Simulation summary

According to DFT-HSE06, Au2CuCsS2 [#12] has a calculated direct gap E_g^dir of 2.53 eV.
At the HSEsol level, NbNaS2 [#187] shows a calculated direct gap E_g^dir of 1.89 eV and a theoretical density of 4.31 g cm⁻³.
According to DFT-HSE06, Mg3Tl2Te4 [#134] has a calculated direct gap E_g^dir of 2.04 eV.
Experimentally, SnCl2 (Pnma) has a band gap of 3.9 eV and a band gap of 3.9 eV (300 K, diffuse reflectance). According to DFT-HSE06, SnCl2 (stannous chloride) [#143] has a calculated direct gap E_g^dir of 3.92 eV and a calculated E_g (with SOC) of 3.70 eV.